First-principles data

Compound & Space group & Case & Functional & Result & experimental value \\
\hline
rhombohedral F1 Fe2 N1 & No. 166 & - & LAK & density of states within about 0.2 eV of the Fermi level 0.567 states/eV per atom; mean Fermi velocity 2.956 10⁵ m/s; spin polarisation near the Fermi level -44.01 %; largest spin moment on one atom 3.228 μB & - \\
tetragonal Li1 O1 & No. 131 & - & DFT (PBE) & volume 10.7 Å³ per atom & Li1 O1 (P63/mmc): volume = 8.47 Å³/atom (diffraction) \\
spinel MgRh$_{2}$O$_{4}$ & - & under uniaxial strain of -3% in the [001] direction & DFT (PBEsol) & density 6.349 g/cm³; mean distance to the nearest neighbour 2.012 Å; shortest distance from O to its first shell of neighbours 2.002 Å; longest distance from O to its first shell of neighbours 2.043 Å; mean transverse strain 1.208 % & - \\
cubic Co3 Ni1 & No. 221 & - & DFT (LDA) & net magnetic moment 1.38 μB per atom & - \\